Relaxed structures from a DFT study of interstitial As in BN (P63/mmc)

They can include metastable forms and reference structures, such as a clean host or a free molecule. Learned potentials proposed many of the starting structures, and made any amorphous part.

A periodic cell (AsB48N48, charge -3), relaxed in r2SCAN+rVV10 with forces of up to 0.31 eV/Å left:
97
Lattice="3.7508 -6.4965 6.5286 -7.5016 0 6.5286 -5.001 -8.662 0" pbc="T T T"
B -3.852 -9.364 1.715
N -3.743 -3.608 1.734
N -2.492 -5.764 1.826
B -3.743 -5.046 1.815
B -1.241 -5.04 1.797
B -1.2 -0.74 1.83
B -2.516 -7.218 1.865
N -4.996 -5.753 1.895
N -1.241 -3.608 1.908
B -2.495 -2.874 1.862
N -2.52 -1.455 1.936
B 0.018 -2.868 2.027
N -3.734 -7.903 2.106
B -5 -7.198 2.083
N -6.259 -7.899 2.185
N -4.973 -10.155 2.371
B -5.017 -1.412 4.638
B -6.269 -3.597 4.741
N -2.493 -11.549 4.847
N -8.755 -9.371 4.824
N -1.25 -9.375 4.835
B -8.755 -7.928 4.828
N 0.002 -7.213 4.753
N -5.007 -2.87 4.777
B -3.739 -12.294 4.929
B -7.506 -10.091 4.927
B -4.999 -10.106 4.928
B -2.501 -10.108 4.901
B -1.24 -7.929 4.876
B -7.508 -5.764 4.897
B 0.027 -5.768 4.882
N 1.274 -5.065 4.897
N -6.255 -5.044 4.902
B -3.764 -3.59 4.914
N -4.993 -11.558 5.014
N -6.256 -9.375 5.006
N -3.744 -9.378 5.01
B -6.256 -7.933 5.001
B -3.747 -7.938 5.01
N -7.511 -7.206 4.984
N -5.001 -7.21 5.037
N -2.494 -7.208 5.004
B -5.007 -5.767 4.983
B -2.496 -5.765 4.991
N -3.754 -5.041 4.975
N -1.243 -5.049 4.977
B -1.245 -3.603 4.994
N -2.504 -2.878 4.961
N -6.243 -12.266 8.088
B -7.502 -11.542 8.052
B -4.989 -11.543 8.136
N -10.026 -10.089 8.142
N -7.51 -10.099 8.052
N -4.997 -10.1 8.084
N -2.488 -10.103 8.123
B -8.782 -9.382 8.115
B -6.255 -9.377 8.059
B -3.741 -9.373 8.098
N -6.261 -7.94 8.071
N -3.741 -7.937 8.081
N -1.235 -7.939 8.104
B -7.509 -7.218 8.145
B -2.49 -7.219 8.098
N -4.994 -5.761 8.088
N -2.486 -5.769 8.054
B -1.228 -5.055 8.114
B -3.746 -5.045 8.083
N -3.751 -3.595 8.051
B -1.236 -9.378 8.157
N -8.762 -7.932 8.18
B -5 -7.212 8.213
N -7.495 -5.771 8.231
N 0.021 -5.772 8.234
B -6.239 -5.042 8.201
B -5.009 -2.862 8.157
N -3.744 -12.26 8.273
B -2.491 -11.54 8.271
B 0.023 -7.229 8.265
N -6.246 -3.605 8.29
B -3.72 -13.713 8.41
N -5.06 -7.216 10.624
N -8.727 -13.677 10.932
N -2.462 -7.201 10.851
B -7.485 -14.422 10.976
B -6.243 -7.918 11.004
N -6.253 -9.375 11.132
N -3.747 -9.408 11.076
N -6.239 -13.698 11.19
B -8.746 -12.281 11.171
B -6.251 -12.26 11.246
N -7.497 -11.532 11.22
B -4.99 -10.095 11.169
B -3.796 -7.905 11.188
N -5.004 -11.54 11.315
B -7.496 -10.09 11.253
B -4.93 -5.857 11.333
As -4.095 -7.049 13.033

A periodic cell (AsB48N48, charge -1), relaxed in r2SCAN+rVV10 with forces of up to 0.37 eV/Å left:
97
Lattice="3.7508 -6.4965 6.5286 -7.5016 0 6.5286 -5.001 -8.662 0" pbc="T T T"
N -3.732 -7.944 1.13
B -4.994 -7.215 1.052
B -1.244 -0.716 1.341
N -2.495 -5.776 1.427
B -3.745 -5.053 1.357
N 0.006 -1.44 1.411
N -3.74 -3.615 1.527
N -2.486 -1.441 1.512
B -1.248 -5.055 1.582
N -1.242 -3.608 1.583
B -2.491 -2.887 1.553
B 0.008 -2.88 1.569
As -4.955 -7.243 3.573
N -2.51 -11.563 4.846
N 1.242 -5.064 4.808
B -3.761 -12.283 4.878
N -1.261 -9.393 4.949
N 0 -7.227 4.928
B -0.006 -5.785 4.921
B -5 -1.462 4.905
N -5.006 -11.57 5.002
B -2.518 -10.121 5.004
N -8.758 -9.395 4.966
B -8.756 -7.944 4.981
N -1.246 -5.064 5.04
B -6.265 -3.623 5.034
B -1.256 -3.623 5.032
N -5.007 -2.901 5.001
B -7.501 -10.119 5.08
B -6.259 -7.955 5.139
B -1.257 -7.943 5.051
B -7.521 -5.778 5.106
B -3.751 -3.628 5.108
N -2.504 -2.901 5.064
B -5.005 -10.131 5.155
N -6.263 -9.428 5.222
N -3.747 -9.434 5.223
B -3.751 -7.955 5.162
N -7.542 -7.217 5.167
B -5.007 -5.782 5.164
B -2.494 -5.783 5.201
N -6.286 -5.039 5.204
N -2.468 -7.222 5.264
N -3.733 -5.045 5.268
N -5.015 -7.23 5.591
N -2.506 -14.441 7.637
N -1.243 -12.255 7.652
B -3.739 -13.716 7.895
B -2.485 -11.549 7.918
B -11.245 -9.379 7.899
B -9.998 -7.221 7.913
N -3.738 -12.272 7.979
N -10.004 -10.098 8.099
N -2.485 -10.117 8.13
B -1.238 -9.389 8.135
N -8.758 -7.937 8.128
B 0.013 -7.218 8.112
N 0.018 -5.774 8.082
N -6.239 -12.271 8.207
B -4.985 -11.552 8.153
B -7.494 -11.547 8.239
N -7.501 -10.104 8.246
N -4.99 -10.111 8.243
B -8.752 -9.38 8.162
B -3.736 -9.39 8.224
N -1.233 -7.945 8.209
B -7.502 -7.22 8.218
N -7.502 -5.774 8.217
B -6.247 -5.052 8.239
B -1.235 -5.054 8.19
N -6.249 -3.604 8.195
B -4.998 -2.881 8.191
B -6.245 -9.385 8.262
N -6.25 -7.942 8.298
N -3.738 -7.947 8.296
B -4.993 -7.221 8.289
B -2.488 -7.223 8.25
N -4.995 -5.773 8.295
N -2.486 -5.775 8.261
B -3.743 -5.052 8.264
N -3.746 -3.604 8.252
B -7.504 -14.45 11.303
N -8.758 -13.725 11.268
B -8.763 -12.279 11.306
N -7.512 -11.556 11.315
B -3.755 -7.952 11.347
N -5.008 -7.229 11.311
N -2.502 -7.233 11.329
B -5.01 -5.785 11.294
N -6.26 -13.723 11.356
B -6.261 -12.279 11.37
B -7.519 -10.111 11.381
B -5.012 -10.114 11.423
N -6.263 -9.393 11.38
N -3.763 -9.389 11.437
B -6.259 -7.95 11.374
N -5.018 -11.554 11.469

A periodic cell (AsB48N48, charge +2, net moment 1 μB), relaxed in r2SCAN+rVV10 with forces of up to 0.11 eV/Å left:
97
Lattice="3.7508 -6.4965 6.5286 -7.5016 0 6.5286 -5.001 -8.662 0" pbc="T T T"
N -1.28 -3.565 1.221
N -2.516 -5.766 1.263
N -3.777 -7.932 1.424
B -3.809 -5.024 1.433
B -2.534 -2.856 1.437
B -0.023 -2.86 1.417
B -3.777 -9.381 1.492
B -5.031 -7.211 1.538
N -3.773 -3.598 1.509
N -0.027 -1.431 1.52
N -6.274 -7.928 1.645
N -5.022 -5.764 1.556
N -2.527 -1.431 1.599
B -1.276 -0.707 1.587
As -1.366 -5.846 3.162
N -8.765 -9.372 4.838
B -8.767 -7.929 4.809
N -7.516 -7.2 4.831
B -7.515 -5.757 4.816
B -5.017 -1.428 4.844
B -7.517 -10.089 4.923
N -6.266 -9.369 4.918
B -6.269 -7.926 4.888
N -6.264 -5.037 4.88
B -6.268 -3.591 4.857
N -5.015 -2.874 4.897
N -2.52 -11.529 4.959
B -5.02 -10.087 4.988
B -2.522 -10.088 4.989
N -3.769 -9.363 5.001
N -1.27 -9.361 5.011
N -5.017 -7.201 4.979
B -5.023 -5.76 4.996
B -3.772 -3.584 5.042
B -3.764 -12.247 5.064
N -5.019 -11.533 5.088
B -3.782 -7.929 5.067
N 1.237 -5.034 5.133
N -2.516 -2.873 5.059
B -1.266 -7.943 5.191
N -2.521 -7.2 5.249
N -0.014 -7.197 5.186
N -3.771 -5.034 5.152
B -1.268 -3.565 5.207
B 0.018 -5.755 5.341
B -2.552 -5.754 5.385
N -1.266 -5.034 5.409
B -8.777 -4.978 7.604
N -8.776 -7.959 7.771
B -10.04 -7.259 7.769
B -7.516 -7.26 7.84
N -7.552 -5.767 7.876
N -10.031 -10.101 8.048
B -8.776 -9.402 7.984
N -6.282 -7.935 8.044
B -6.259 -5.026 8.039
N -6.287 -3.6 8.047
N -7.53 -10.102 8.12
B -6.278 -9.387 8.13
B -5.027 -2.878 8.125
B -3.775 -13.702 8.246
N -3.775 -12.259 8.249
B -7.53 -11.543 8.225
B -2.53 -11.536 8.187
N -5.029 -10.095 8.219
N -2.526 -10.095 8.212
B -3.78 -9.373 8.229
B -1.28 -9.373 8.177
N -3.786 -7.927 8.238
N -1.277 -7.934 8.247
B -5.03 -7.21 8.16
B -0.027 -7.208 8.238
N -5.043 -5.763 8.174
B -3.782 -5.04 8.249
N -3.786 -3.6 8.223
N -6.28 -12.262 8.283
B -5.028 -11.539 8.257
B -2.53 -7.211 8.278
N -2.534 -5.766 8.287
N -0.025 -5.765 8.278
B -1.279 -5.042 8.303
N -6.268 -13.699 11.339
B -6.273 -12.255 11.33
B -5.017 -10.081 11.345
N -3.766 -9.363 11.348
B -7.522 -14.422 11.354
N -8.771 -13.695 11.405
B -8.773 -12.252 11.419
N -7.521 -11.527 11.379
N -5.019 -11.529 11.354
B -7.522 -10.085 11.429
N -6.272 -9.36 11.397
B -3.767 -7.92 11.374
N -2.517 -7.202 11.354
B -6.259 -7.926 11.509
N -5.023 -7.197 11.453
B -5.012 -5.756 11.504

A periodic cell (AsB48N48, charge +2, net moment 1 μB), relaxed in r2SCAN+rVV10 with forces of up to 0.16 eV/Å left:
97
Lattice="3.7508 -6.4965 6.5286 -7.5016 0 6.5286 -5.001 -8.662 0" pbc="T T T"
N 0.012 -1.452 1.332
N -3.748 -7.946 1.37
B -4.999 -7.227 1.541
B -1.25 -5.067 1.525
N -1.25 -3.619 1.478
B -1.26 -0.724 1.523
N -6.245 -7.954 1.597
N -4.999 -5.789 1.636
N -2.498 -5.786 1.556
B -3.747 -5.063 1.624
B -2.502 -2.897 1.589
N -2.492 -1.453 1.614
N -3.746 -3.62 1.666
As -3.458 -10.666 3.356
N -8.773 -9.397 4.801
B -8.778 -7.953 4.808
N -7.524 -7.235 4.839
B -7.524 -5.789 4.818
N -6.272 -5.069 4.804
B -6.272 -3.624 4.771
B -3.774 -3.629 4.837
N -5.021 -2.902 4.771
B -5.024 -1.456 4.763
B -7.538 -10.125 4.927
B -6.282 -7.951 4.935
N -5.022 -7.24 4.929
B -5.024 -5.788 4.851
N -3.771 -5.074 4.86
N -2.526 -2.905 4.946
N -6.285 -9.399 5.05
B -3.778 -7.929 5.04
N -2.525 -7.243 5.018
N -0.022 -7.232 5.012
B -2.527 -5.791 4.957
N -1.28 -5.071 5.042
B -1.264 -7.945 5.093
B -0.034 -5.795 5.051
N 1.221 -5.067 5.105
B -1.303 -3.637 5.119
N -2.542 -11.554 5.201
N -3.78 -9.419 5.199
N -1.254 -9.389 5.238
B -3.815 -12.324 5.306
B -5.088 -10.131 5.283
N -5.059 -11.577 5.37
B -2.474 -10.09 5.38
N -9.989 -10.113 7.615
B -11.246 -9.361 7.694
B -4.967 -2.915 7.706
N -6.244 -3.615 7.84
B -7.525 -2.913 7.836
B -8.731 -9.384 7.861
N -3.744 -3.622 7.938
N -7.508 -10.116 8.037
N -8.751 -7.951 7.969
B -9.995 -7.221 7.977
B -6.249 -5.08 8.01
B -7.494 -11.56 8.062
B -7.499 -7.23 8.076
N -7.499 -5.783 8.064
N -5.003 -5.782 8.091
B -3.747 -5.069 8.077
B -3.752 -13.729 8.217
N -6.257 -12.281 8.213
N -3.75 -12.285 8.245
B -2.499 -11.563 8.241
N -5.008 -10.116 8.237
N -2.501 -10.117 8.232
B -6.258 -9.393 8.165
B -1.246 -9.392 8.235
N -6.255 -7.951 8.153
N -3.755 -7.951 8.216
N -1.25 -7.95 8.235
B -5.004 -7.229 8.17
B -2.502 -7.228 8.223
B 0 -7.229 8.211
N -2.503 -5.784 8.189
N 0.001 -5.787 8.23
B -1.251 -5.064 8.217
B -5.005 -11.561 8.25
B -3.756 -9.394 8.255
B -7.525 -14.446 11.341
N -6.279 -13.723 11.338
N -3.773 -9.396 11.318
B -3.776 -7.951 11.32
N -2.526 -7.226 11.301
N -8.785 -13.72 11.434
B -6.273 -12.283 11.39
N -5.026 -11.563 11.36
B -5.022 -10.12 11.367
N -5.026 -7.226 11.4
B -8.753 -12.298 11.55
N -7.532 -11.557 11.501
N -6.272 -9.396 11.454
B -6.274 -7.953 11.465
B -5.03 -5.791 11.485
B -7.508 -10.114 11.58

A periodic cell (AsB48N48, charge +1, net moment 2 μB), relaxed in r2SCAN+rVV10 with forces of up to 0.11 eV/Å left:
97
Lattice="3.7508 -6.4965 6.5286 -7.5016 0 6.5286 -5.001 -8.662 0" pbc="T T T"
B -3.766 -9.387 1.512
N -3.767 -7.939 1.496
B -5.023 -7.214 1.52
B -2.512 -7.216 1.51
N -2.516 -5.771 1.535
N -0.017 -1.447 1.533
N -6.273 -7.939 1.556
N -5.02 -5.768 1.572
B -1.263 -5.052 1.587
B -3.768 -5.048 1.587
N -1.267 -3.609 1.594
B -0.014 -2.89 1.586
B -1.267 -0.722 1.574
N -3.769 -3.605 1.696
B -2.515 -2.886 1.65
N -2.517 -1.443 1.673
B -3.778 -7.935 4.271
N -3.761 -9.383 4.398
N -5.024 -7.195 4.408
N -2.509 -7.202 4.42
B -5.014 -10.097 4.617
B -2.506 -10.097 4.616
B -6.268 -7.922 4.648
B -1.243 -7.93 4.623
B -5.016 -5.752 4.634
B -2.507 -5.74 4.596
N -6.254 -9.364 4.708
N -1.258 -9.367 4.687
N -3.759 -5.036 4.681
B -3.76 -12.252 4.84
N -5.009 -11.53 4.774
N -2.51 -11.525 4.811
N -7.502 -7.203 4.841
N -0.017 -7.203 4.831
B -0.01 -5.756 4.846
N -1.262 -5.039 4.765
B -1.26 -3.59 4.812
B -7.504 -10.085 4.869
B -7.506 -5.759 4.892
N -6.251 -5.042 4.853
N 1.237 -5.032 4.934
B -3.755 -3.593 4.862
N -2.506 -2.869 4.865
N -8.752 -9.367 4.976
B -8.753 -7.923 4.956
B -6.252 -3.599 4.976
N -5.001 -2.876 4.983
B -5.001 -1.43 5.027
As -3.434 -7.703 6.628
N -10.013 -10.109 8.076
B -8.763 -9.386 8.115
N -8.761 -7.941 8.091
B -3.77 -13.718 8.19
N -3.767 -12.272 8.229
B -2.515 -11.553 8.242
N -7.511 -10.106 8.207
B -7.518 -7.218 8.215
N -7.513 -5.776 8.194
N -6.263 -3.612 8.18
B -5.014 -2.889 8.177
N -6.264 -12.271 8.311
B -5.014 -11.554 8.308
B -7.513 -11.55 8.269
B -6.269 -9.388 8.343
N -0.02 -5.774 8.319
B -6.269 -5.049 8.284
N -3.764 -3.611 8.294
N -5.015 -10.108 8.419
N -2.508 -10.114 8.448
B -1.251 -9.39 8.434
N -6.27 -7.941 8.394
B -0.001 -7.216 8.368
B -1.261 -5.045 8.418
N -5.021 -5.766 8.499
B -3.766 -5.035 8.493
B -3.763 -9.427 8.573
N -1.239 -7.945 8.593
B -5.055 -7.201 8.588
N -2.509 -5.757 8.629
N -3.764 -7.941 8.725
B -2.465 -7.196 8.728
B -7.511 -10.088 11.403
N -8.762 -13.691 11.548
N -6.253 -13.697 11.543
B -6.257 -12.253 11.512
B -8.762 -12.248 11.461
N -7.509 -11.528 11.469
N -5.004 -11.534 11.506
B -5.009 -10.091 11.536
N -6.263 -9.367 11.496
B -6.265 -7.924 11.489
B -5.012 -5.754 11.537
B -7.508 -14.415 11.571
N -3.754 -9.372 11.568
B -3.759 -7.926 11.598
N -5.014 -7.201 11.565
N -2.505 -7.201 11.588

A periodic cell (AsB48N48, charge +1, net moment 2 μB), relaxed in r2SCAN+rVV10 with forces of up to 0.17 eV/Å left:
97
Lattice="3.7508 -6.4965 6.5286 -7.5016 0 6.5286 -5.001 -8.662 0" pbc="T T T"
B -2.502 -7.231 1.634
B -1.25 -5.07 1.626
B -3.75 -9.398 1.713
N -6.261 -7.954 1.741
N -3.753 -7.954 1.707
B -5.007 -7.23 1.722
N -5.011 -5.786 1.688
N -2.502 -5.788 1.662
B -3.758 -5.068 1.692
N -3.763 -3.623 1.704
N -1.254 -3.629 1.72
B -2.509 -2.906 1.743
B 0 -2.91 1.709
N -2.513 -1.459 1.755
N -0.001 -1.463 1.751
B -1.257 -0.738 1.773
B -6.232 -7.96 4.737
N -4.976 -7.237 4.727
N -4.973 -11.574 4.842
B -7.476 -10.127 4.805
B -4.973 -10.129 4.775
N -6.225 -9.404 4.752
N -3.72 -9.407 4.771
B -3.722 -7.962 4.75
N -7.483 -7.234 4.783
N -2.47 -7.241 4.818
B -4.978 -5.79 4.759
B -2.472 -5.796 4.822
N -6.231 -5.068 4.835
N -3.723 -5.074 4.776
B -3.724 -3.631 4.832
B -1.224 -3.631 4.846
N -2.474 -2.908 4.815
N -2.474 -11.574 4.929
B -2.473 -10.129 4.869
N -8.728 -9.405 4.87
B -8.73 -7.962 4.867
B -7.481 -5.792 4.86
N -1.22 -5.077 4.9
N -4.976 -2.909 4.935
B -3.727 -12.29 4.952
N -1.223 -9.404 4.969
B -1.232 -7.961 4.986
B -6.221 -3.636 4.999
B -4.967 -1.467 5.003
B 0.015 -5.792 5.08
N 1.272 -5.071 5.124
N 0.008 -7.238 5.202
N -6.21 -0.743 5.198
B 2.524 -5.754 5.276
N -7.465 -2.925 5.254
B 1.226 -7.982 5.379
B -5.004 -7.212 7.501
N -6.261 -7.953 7.627
N -3.749 -7.956 7.634
N -5.008 -5.771 7.67
B -6.262 -9.41 7.792
B -3.75 -9.411 7.819
N -5.006 -10.122 7.852
B -7.517 -7.229 7.868
B -2.499 -7.23 7.887
N -2.51 -5.791 7.949
B -6.257 -5.06 7.919
B -3.753 -5.059 7.875
B -7.505 -11.564 8.032
B -5.007 -11.564 8.035
N -7.503 -10.117 7.974
N -2.513 -10.115 8.037
N -8.751 -7.953 8.042
N -7.502 -5.793 7.981
N -3.755 -3.627 8.032
N -6.257 -12.284 8.068
N -3.761 -12.283 8.148
B -2.511 -11.561 8.143
B -8.754 -9.399 8.062
B -1.26 -9.398 8.131
N -1.27 -7.953 8.103
B -1.26 -5.066 8.091
N -6.25 -3.633 8.128
B -5.001 -2.903 8.115
B -3.764 -13.727 8.225
N -10 -10.121 8.178
B -0.016 -7.233 8.216
N -0.015 -5.79 8.202
As -5.031 -7.52 9.884
N -6.229 -13.737 11.487
B -8.727 -12.288 11.545
B -6.229 -12.294 11.513
N -7.477 -11.571 11.542
N -4.979 -11.566 11.521
B -7.469 -14.455 11.639
B -7.485 -10.133 11.619
N -8.725 -13.734 11.675
B -4.976 -10.144 11.729
N -6.236 -9.422 11.83
B -3.678 -7.983 11.887
N -4.976 -7.242 11.967

A periodic cell (AsB48N48, net moment 1 μB), relaxed in r2SCAN+rVV10 with forces of up to 0.23 eV/Å left:
97
Lattice="3.7508 -6.4965 6.5286 -7.5016 0 6.5286 -5.001 -8.662 0" pbc="T T T"
B -3.766 -9.404 1.651
N -3.759 -7.956 1.657
B -5.005 -7.232 1.711
B -2.508 -7.231 1.663
N -6.255 -7.953 1.754
N -5.002 -5.785 1.754
N -2.501 -5.791 1.846
N -0.013 -1.462 1.816
B -3.754 -5.08 1.911
B -1.244 -5.065 1.903
B -0.001 -2.909 1.89
B -1.257 -0.729 1.913
N -3.753 -3.623 2.089
N -1.224 -3.636 2.155
B -2.476 -2.884 2.162
N -2.501 -1.427 2.152
N -1.333 -9.395 4.416
B -2.547 -10.122 4.649
B -1.306 -7.969 4.609
N -0.044 -7.239 4.622
N -2.534 -11.572 4.705
N -3.79 -9.405 4.834
N -2.537 -7.241 4.815
B -7.541 -5.797 4.767
B -0.036 -5.802 4.817
N 1.215 -5.078 4.818
B -6.286 -3.627 4.836
B -3.778 -12.291 4.852
B -5.033 -10.126 4.946
B -8.791 -7.961 4.864
B -6.288 -7.959 4.938
B -3.788 -7.963 4.862
N -7.54 -7.237 4.869
N -5.037 -7.237 4.928
B -5.041 -5.795 4.934
B -2.534 -5.801 4.932
N -6.292 -5.07 4.86
B -5.039 -1.464 4.931
N -5.028 -11.571 4.969
B -7.536 -10.124 5.01
N -8.791 -9.402 4.974
N -6.284 -9.402 4.996
N -3.786 -5.077 4.985
N -1.282 -5.082 4.957
B -3.784 -3.632 5.009
B -1.277 -3.635 5
N -5.037 -2.909 4.957
N -2.531 -2.909 5.034
As 0.777 -9.684 6.385
N -6.255 -12.293 8.023
B -7.512 -11.57 8.009
B -5.004 -11.569 8.042
N -7.515 -10.124 7.981
N -5.003 -10.123 8.013
B -8.767 -9.399 8.03
B -6.262 -9.402 7.989
N -6.262 -7.955 8.011
B -5.009 -7.235 8.045
N -3.766 -3.628 8.018
N -3.75 -12.289 8.115
N -10.02 -10.124 8.064
B -3.752 -9.401 8.092
N -8.765 -7.951 8.068
N -3.753 -7.957 8.083
B -7.513 -7.23 8.081
N -5.012 -5.792 8.067
N -2.507 -5.794 8.104
B -3.76 -5.07 8.057
B -1.253 -5.073 8.115
B -5.017 -2.906 8.083
B -3.755 -13.731 8.213
B -2.503 -11.564 8.2
N -2.497 -10.118 8.217
B -2.502 -7.235 8.172
N -7.514 -5.788 8.205
N -0.004 -5.794 8.241
B -6.262 -5.069 8.158
N -6.265 -3.627 8.203
B -1.264 -9.393 8.412
N -1.254 -7.953 8.358
B 0.002 -7.226 8.439
N -6.281 -9.401 10.835
N -7.552 -11.622 10.872
B -7.579 -10.159 11.026
B -5.011 -10.134 11.023
B -6.285 -7.938 11.043
B -8.789 -12.306 11.109
B -6.298 -12.31 11.052
N -5.034 -11.58 11.081
N -8.79 -13.746 11.232
N -3.777 -9.405 11.19
B -3.782 -7.962 11.241
N -5.033 -7.24 11.169
B -7.539 -14.461 11.286
N -6.287 -13.741 11.255
B -5.038 -5.798 11.26
N -2.538 -7.241 11.364

A periodic cell (AsB48N48, net moment 1 μB), relaxed in r2SCAN+rVV10 with forces of up to 0.10 eV/Å left:
97
Lattice="3.7508 -6.4965 6.5286 -7.5016 0 6.5286 -5.001 -8.662 0" pbc="T T T"
N -3.732 -7.939 1.129
N -0.015 -1.47 1.054
B -4.993 -7.204 1.315
B -1.236 -0.734 1.296
N -4.979 -5.775 1.514
N -2.481 -5.776 1.47
B -3.727 -5.051 1.546
B -1.229 -5.05 1.521
N -1.233 -3.609 1.474
B -2.48 -2.886 1.54
N -2.48 -1.441 1.51
N -3.728 -3.61 1.64
As -3.725 -8.699 3.299
N -8.753 -9.357 4.82
B -8.756 -7.913 4.838
B -6.259 -3.583 4.823
N -5.005 -2.866 4.807
B -5.004 -1.42 4.773
B -7.505 -10.074 4.95
N -7.509 -7.189 4.949
B -7.51 -5.745 4.902
N -6.261 -5.023 4.934
N 1.238 -5.017 4.906
B -3.756 -3.588 4.923
N -2.507 -2.857 4.945
B -3.76 -12.24 5.01
N -0.008 -7.185 5.034
B -0.01 -5.741 5
B -1.259 -3.578 5.013
N -5.008 -11.517 5.075
N -2.506 -11.518 5.056
N -6.266 -9.351 5.141
B -5.019 -5.739 5.129
N -3.759 -5.026 5.08
N -1.256 -5.017 5.062
B -5.023 -10.083 5.212
B -2.491 -10.089 5.247
N -1.253 -9.349 5.194
B -6.267 -7.898 5.159
B -2.501 -5.739 5.21
B -3.748 -7.857 5.349
B -1.251 -7.891 5.25
N -3.759 -9.355 5.425
N -5.041 -7.161 5.366
N -2.472 -7.153 5.474
N -9.953 -10.127 7.665
B -11.241 -9.429 7.661
B -7.492 -2.887 7.845
N -2.481 -14.438 7.898
B -8.725 -9.39 7.886
N -8.725 -7.939 7.913
B -9.969 -7.209 7.851
B -4.972 -2.887 7.916
N -6.233 -3.597 7.969
B -3.725 -13.714 8.1
N -7.484 -10.098 8.102
B -7.484 -7.214 8.102
N -7.481 -5.769 8.111
B -6.232 -5.037 8.129
N -3.729 -3.6 8.118
N -6.23 -12.263 8.229
N -3.726 -12.27 8.19
B -7.481 -11.541 8.152
B -4.979 -11.543 8.24
B -2.477 -11.548 8.178
B -6.235 -9.375 8.216
B -1.225 -9.38 8.249
N -6.237 -7.931 8.232
B 0.027 -7.214 8.179
N -4.986 -5.76 8.246
N 0.026 -5.769 8.186
B -3.732 -5.041 8.232
B -1.227 -5.046 8.244
N -4.983 -10.098 8.278
N -2.477 -10.105 8.27
B -3.73 -9.376 8.305
N -3.731 -7.931 8.325
N -1.222 -7.935 8.281
B -4.984 -7.206 8.281
B -2.477 -7.209 8.3
N -2.48 -5.762 8.295
B -7.509 -14.41 11.287
N -8.763 -13.685 11.329
N -6.257 -13.685 11.312
B -5.013 -10.078 11.35
N -3.761 -9.359 11.295
B -3.763 -7.914 11.287
N -5.017 -7.187 11.313
N -2.508 -7.192 11.264
B -8.763 -12.243 11.436
B -6.264 -12.24 11.355
N -7.517 -11.515 11.418
N -5.012 -11.522 11.362
N -6.264 -9.353 11.413
B -6.265 -7.909 11.421
B -5.016 -5.743 11.351
B -7.514 -10.071 11.512

A periodic cell (AsB48N48, charge -1), relaxed in r2SCAN+rVV10 with forces of up to 0.19 eV/Å left:
97
Lattice="3.7508 -6.4965 6.5286 -7.5016 0 6.5286 -5.001 -8.662 0" pbc="T T T"
B -3.756 -9.38 1.632
B -1.259 -5.058 1.638
N -1.261 -3.614 1.624
B -0.005 -2.891 1.592
N -0.006 -1.443 1.622
N -3.759 -7.935 1.733
B -2.506 -7.22 1.697
N -2.511 -5.777 1.747
B -2.509 -2.895 1.729
N -2.501 -1.448 1.725
B -1.25 -0.721 1.735
N -6.253 -7.943 1.904
B -4.999 -7.22 1.95
N -3.757 -3.617 1.888
B -3.753 -5.062 1.952
N -4.984 -5.787 2.201
N -2.492 -11.541 4.252
N 1.239 -5.101 4.48
B -3.764 -12.287 4.638
N -5.047 -11.542 4.562
B -5.022 -10.109 4.706
B -2.51 -10.117 4.726
N -3.78 -9.372 4.68
N -1.237 -9.381 4.722
B 0.006 -5.788 4.689
B -1.249 -7.955 4.808
N 0.001 -7.231 4.786
N -1.251 -5.06 4.812
B -1.256 -3.608 4.762
B -7.511 -10.114 4.938
N -6.267 -9.387 4.893
B -3.76 -7.956 4.876
N -2.503 -7.229 4.897
B -2.493 -5.786 4.934
N -2.511 -2.895 4.92
N -8.761 -9.392 4.985
B -8.767 -7.946 4.991
B -6.26 -7.95 5.001
N -5.008 -7.229 5.02
N -3.747 -5.064 5.04
B -3.751 -3.62 5.022
B -5.009 -1.454 4.992
N -7.512 -7.228 5.059
B -7.509 -5.784 5.078
B -4.999 -5.788 5.07
N -6.253 -5.063 5.11
B -6.256 -3.617 5.083
N -5.003 -2.897 5.063
As -2.58 -11.683 6.279
N -10.007 -10.103 8.08
B -8.753 -9.389 8.124
N -8.757 -7.944 8.142
B -7.503 -7.224 8.134
N -7.509 -5.781 8.104
N -4.998 -5.785 8.091
N -2.49 -5.781 8.149
B -6.253 -5.058 8.096
B -3.745 -5.059 8.108
N -6.255 -3.613 8.064
N -3.745 -3.615 8.072
B -5.001 -2.89 8.077
B -7.496 -11.555 8.155
N -7.496 -10.109 8.15
B -6.243 -9.392 8.233
N -6.249 -7.948 8.167
B -4.994 -7.228 8.17
B -2.496 -7.223 8.249
B -1.242 -5.056 8.235
N -6.241 -12.275 8.253
N -3.744 -7.952 8.277
N -1.25 -7.951 8.324
B 0 -7.225 8.285
N 0.008 -5.779 8.314
N -4.997 -10.114 8.405
B -3.752 -13.719 8.492
B -5 -11.558 8.463
B -3.745 -9.387 8.48
B -1.256 -9.388 8.501
N -3.76 -12.282 8.715
N -2.501 -10.091 8.741
B -2.495 -11.549 8.793
N -8.743 -13.76 11.079
B -5.003 -5.803 11.114
B -8.758 -12.288 11.226
N -7.476 -11.55 11.244
B -7.516 -14.451 11.31
B -7.499 -10.114 11.305
N -5.001 -7.24 11.306
N -6.26 -13.724 11.433
B -6.258 -12.273 11.413
N -6.248 -9.394 11.427
B -6.254 -7.954 11.352
B -3.756 -7.953 11.441
N -2.504 -7.235 11.43
B -5.006 -10.115 11.529
N -5.004 -11.558 11.558
N -3.755 -9.392 11.574
